{"formula": "SnPb4Se5", "sg": "I4/mmm", "xc": "DFT (PBE)", "remark": "without LO-TO splitting", "top zone-centre optical mode [cm^-1]": 139, "experimental value": "Pb0.8Sn0.2Se (alloy, Fm-3m): highest zone-centre phonon 49 cm⁻¹ (film, 300 K, infrared reflectance)"}
{"formula": "PdFe", "sg": "Pm-3m", "xc": "DFT (PBE)", "remark": "not the ground state; without LO-TO splitting", "top zone-centre optical mode [cm^-1]": 170}
{"formula": "β-elemental tin", "case": "-1.6% uniaxial strain along [110]", "xc": "DFT (PBEsol)", "remark": "without LO-TO splitting", "top zone-centre optical mode [cm^-1]": 138, "experimental value": "Sn (β-Sn, I41/amd): highest zone-centre phonon 126.6 cm⁻¹ (Γ5 mode, zero-pressure value of fit to pressure data, Raman spectroscopy)"}
{"formula": "SiGe", "sg": "Ama2", "case": "-1.6% uniaxial strain along [100]", "xc": "Tersoff (force field)", "remark": "without LO-TO splitting", "top zone-centre optical mode [cm^-1]": 508, "experimental value": "Si0.5Ge0.5 (diamond-type random alloy, Fd-3m): highest zone-centre phonon 490 cm⁻¹ (film, 300 K, Raman scattering)"}
{"formula": "Pt2Rh", "sg": "P-3m1", "case": "+2.25% biaxial strain in the (0001) plane", "xc": "DFT (PBE)", "remark": "without LO-TO splitting", "top zone-centre optical mode [cm^-1]": 197}
{"formula": "ordered GaP0.5As0.5", "sg": "P3m1", "xc": "DFT (PBE)", "remark": "without LO-TO splitting", "top zone-centre optical mode [cm^-1]": 336}
{"formula": "ordered CdS0.4Se0.2Te0.4", "sg": "R3m", "xc": "DFT (r2SCAN)", "remark": "without LO-TO splitting", "top zone-centre optical mode [cm^-1]": 283}
{"formula": "bismuth sulphide", "case": "freestanding sheet, +2.4% biaxial strain in its plane", "xc": "DFT (PBEsol)", "remark": "without LO-TO splitting", "top zone-centre optical mode [cm^-1]": 248}
{"formula": "ordered In0.25Ga0.25Al0.5Sb", "sg": "P-42m", "xc": "DFT (PBE)", "remark": "without LO-TO splitting", "top zone-centre optical mode [cm^-1]": 306}
{"formula": "NiSi2", "sg": "Fm-3m", "xc": "DFT (LDA)", "remark": "without LO-TO splitting", "top zone-centre optical mode [cm^-1]": 336}
{"formula": "rutile titanium(IV) oxide", "case": "+1.5% biaxial strain in the (001) plane, other dimensions held", "xc": "DFT (PBE)", "remark": "without LO-TO splitting", "top zone-centre optical mode [cm^-1]": 744, "experimental value": "unstrained TiO2 (rutile, P42/mnm): highest zone-centre phonon 826 cm⁻¹ (Raman-active B2g mode)"}
{"formula": "GeBiSb3Te7", "sg": "P3m1", "xc": "rVV10", "remark": "without LO-TO splitting", "top zone-centre optical mode [cm^-1]": 156}
{"formula": "ordered Sc0.5Al0.5N", "sg": "P4/mmm", "case": "-0.8% biaxial strain in the (110) plane", "xc": "MACE-MPA-0 (machine-learned potential)", "remark": "without LO-TO splitting", "top zone-centre optical mode [cm^-1]": 571}
{"formula": "CdCl2-type nickelous chloride", "sg": "R-3m", "case": "-4.5% biaxial strain in the (0001) plane", "xc": "MACE-MPA-0+D3(BJ) (machine-learned potential)", "remark": "without LO-TO splitting", "top zone-centre optical mode [cm^-1]": 271}
{"formula": "Y2Sc3N5", "sg": "I4/mmm", "xc": "DFT (PBE)", "remark": "without LO-TO splitting", "top zone-centre optical mode [cm^-1]": 625}
{"formula": "ordered Sb2S1.5Te1.5", "sg": "C2/m", "xc": "MACE-MPA-0+D3(BJ) (machine-learned potential)", "remark": "without LO-TO splitting", "top zone-centre optical mode [cm^-1]": 238}
{"formula": "ordered Si0.25Ge0.75C", "sg": "P-43m", "case": "+2% uniaxial strain along [001], other dimensions held", "xc": "DFT (PBEsol)", "remark": "without LO-TO splitting", "top zone-centre optical mode [cm^-1]": 760}
{"formula": "ordered GeHf0.5Zr0.5O3", "sg": "R3m", "xc": "SevenNet-0 (machine-learned potential)", "remark": "without LO-TO splitting", "top zone-centre optical mode [cm^-1]": 739}
{"formula": "Ga7BP8", "sg": "Pm", "case": "on the lattice of Ga7BAs8", "xc": "GFN1-xTB (tight binding)", "remark": "without LO-TO splitting", "top zone-centre optical mode [cm^-1]": 450}
{"formula": "rutile ruthenia", "case": "at 9 GPa", "xc": "PET-OMat-S (machine-learned potential)", "remark": "without LO-TO splitting", "top zone-centre optical mode [cm^-1]": 725, "experimental value": "RuO2 (rutile, P42/mnm) at ambient pressure: highest zone-centre phonon 716 cm⁻¹ (single crystal, B2g, highest of Raman-active modes only, Raman scattering)"}
{"formula": "InBN2", "sg": "R3m", "case": "at 2 GPa", "xc": "PET-OMat-S (machine-learned potential)", "remark": "without LO-TO splitting", "top zone-centre optical mode [cm^-1]": 1149}
{"formula": "gallium monoselenide", "case": "freestanding sheet, +1% uniaxial strain along a shortest lattice vector", "xc": "DFT (PBEsol)", "remark": "without LO-TO splitting", "top zone-centre optical mode [cm^-1]": 311}
{"formula": "HgNa4As2", "sg": "R-3m", "xc": "DFT (r2SCAN)", "remark": "without LO-TO splitting", "top zone-centre optical mode [cm^-1]": 232}
{"formula": "scandium(III) phosphate", "sg": "I-4", "xc": "DFT (r2SCAN)", "remark": "without LO-TO splitting", "top zone-centre optical mode [cm^-1]": 1103}
{"formula": "PbCd2SSe2", "sg": "P-3m1", "xc": "AM05", "remark": "without LO-TO splitting", "top zone-centre optical mode [cm^-1]": 208}
{"formula": "PbSnMgBr6", "sg": "P312", "case": "at 4 GPa", "xc": "DFT (PBEsol)", "remark": "without LO-TO splitting", "top zone-centre optical mode [cm^-1]": 261}
{"formula": "CsCl-type CsBr", "sg": "Pm-3m", "xc": "PET-MAD-S 1.6 (machine-learned potential)", "remark": "without LO-TO splitting", "top zone-centre optical mode [cm^-1]": 70, "experimental value": "highest zone-centre phonon 76.39 cm⁻¹ (measured phonon dispersion)"}
{"formula": "B2 MgAg", "sg": "Pm-3m", "xc": "PW91", "remark": "without LO-TO splitting", "top zone-centre optical mode [cm^-1]": 193}
{"formula": "delta′-niobium(III) nitride", "sg": "P6_3/mmc", "xc": "DFT (PBE)", "remark": "without LO-TO splitting", "top zone-centre optical mode [cm^-1]": 635}
{"formula": "ZrSiC2", "sg": "P3m1", "xc": "DFT (PBE)", "remark": "without LO-TO splitting", "top zone-centre optical mode [cm^-1]": 792}
{"formula": "CuAu-type BiNa", "case": "at 0.5 GPa", "xc": "DFT (r2SCAN)", "remark": "without LO-TO splitting", "top zone-centre optical mode [cm^-1]": 170}
{"formula": "ordered CuSn0.5Ge0.5O3", "sg": "R3", "xc": "SevenNet-l3i5+D3(BJ) (machine-learned potential)", "remark": "without LO-TO splitting", "top zone-centre optical mode [cm^-1]": 627}